Simulation summary

Al1 Au1 Si2 V4 (P-6m2) by r²SCAN -> density 6.552 g/cm3, ⟨d<sub>NN</sub>⟩ 2.432 Å, unit cell dimension a 3.272 Å, lattice constant c 13.22 Å, average distance from the Si site to its 6 nearest neighbors 2.350 Å
Al2 Co1 Nb1 Ru2 (Pmma) by r²SCAN -> total magnetic moment per atom 0.04 μ_B/atom
Sb3AsS3 (R-3m), +0.75% biaxial strain in the (0001) plane by rev-vdW-DF2 -> near-Fermi-level density of states (DOS, window half-width ≈ 0.4 eV) 0.120 states/eV per atom, energy difference ΔE with respect to the unstrained lattice 0.773 meV atom⁻¹, average in-plane normal stress (+ tensile, − compressive) 0.676 GPa
Sc6C2N (C2/m) by r²SCAN -> average distance from the Sc site to its 3 nearest neighbors 2.271 Å
Ir1 La1 Pb2 (Cmcm) by r²SCAN -> density 11.42 g/cm3, ⟨d<sub>NN</sub>⟩ 2.853 Å, unit cell dimension a 4.639 Å, b 19.59 Å, lattice constant c 4.772 Å, average distance from the Pb site to its first coordination shell 2.785 Å
Co2 Ga2 Ir1 Mn2 Pd1 (P-4m2) by LAK -> near-Fermi-level density of states (DOS, window half-width ≈ 0.2 eV) 0.345 states/eV per atom, spin polarisation near the Fermi level 0.99 %, maximum site-projected spin moment 3.633 μ_B
Ag2 Cl6 Na1 Sc1 (R3) by GGA-PBEsol -> static dielectric constant ε<sub>0</sub> 9.9
Co7 Mo1 (P-6m2) by v2-sregTM -> calculated energy gap 0.00 eV
Heusler NbCo2Al (Fm-3m), at 2 GPa by HSE -> near-Fermi-level density of states (DOS, window half-width ≈ 0.2 eV) 0.153 states/eV per atom, spin polarisation near the Fermi level 75.92 %, maximum site-projected spin moment 1.342 μ_B [experiment: NbCo2Al (Fm-3m) at ambient pressure: ordered moment = 0.67 μB (for Co)]
As1 Ga4 N1 P2 (Cm), +1.5% strain applied along the [001] axis by HSE -> calculated smallest direct gap 0.348 eV
Al1 Sb1 Se4 (C2/m) by r2SCAN+rVV10 (remark: doubtful: it includes the strain energy of another functional's geometry) -> formation energy -0.44 eV atom⁻¹
O2 P2 Se1 (I4/mmm) by vdW-DF-cx -> volume per atom 12.8 Å3/atom
hexagonal perovskite barium nickel trioxide, -1% (11-20) biaxial strain by GGA-PBEsol -> calculated smallest direct gap 1.082 eV
Au8 Mg3 (C2/m) by HSE -> volume per atom 17.4 Å3/atom
Mg1 O8 Sb4 (P-1), fixed MgBi<sub>4</sub>O<sub>8</sub> cell by WC -> hole conductivity effective mass (directional harmonic mean) 1.833 m₀
As4 Ge1 S7 (P-3m1) by r2SCANh -> calculated smallest direct gap 1.086 eV